First-principles data

| compound | symmetry | system | functional | remark | result | measured |
|---|---|---|---|---|---|---|
| RbPbSbCl6 | P312, No. 149 | 1.5 GPa | BLYP | - | mean electronic relative permittivity 3.457; long-wavelength refractive index (mean over directions) 1.859; birefringence (extraordinary less ordinary index) -0.158 | - |
| Mn2AlPd9 | P-3m1, No. 164 | - | PBEsol | - | magnetic moment 0.68 μB per atom | - |
| stannite Cu2HgSnSe4 | I-42m | - | AM05 | - | volume 25.1 Å³ per atom | volume = 24.25 Å³/atom (diffraction) |
| PtSb2 | Fm-3m, No. 225 | - | r2SCAN | - | lattice constant a 6.597 Å; density 10.14 g/cm³; mean distance to the nearest neighbour 2.857 Å | PtSb2 (geversite, Pa-3): density = 10.91 g/cm³ (from X-ray cell) |
| ScAlRu2 | Fm-3m | - | r2SCAN | - | density of states within about 0.4 eV of the Fermi level 0.903 states/eV per atom; shear modulus (Hill average) 76.61 GPa; Young's modulus (Hill average) 201.4 GPa; highest zone-centre vibration of the computed cell 306.1 cm⁻¹; energy of mixing from ScRu and AlRu in the Pm-3m structure 40.69 meV/atom; Poisson's ratio (Hill average) 0.315 | - |
| In2AlGaTe4 | I-42m, No. 121 | - | PBEsol | - | formation energy -0.30 eV per atom | - |
| wurtzite GaN | - | -2% equibiaxial strain in (10-10) | PBEsol | - | static dielectric constant 10.0 | unstrained GaN (2H, P63mc): static permittivity = 8.9 |
| SrPbFeBiO6 | F-43m, No. 216 | - | LDA+SOC | not the ground state | largest orbital moment on one atom, in size 0.028 μB | - |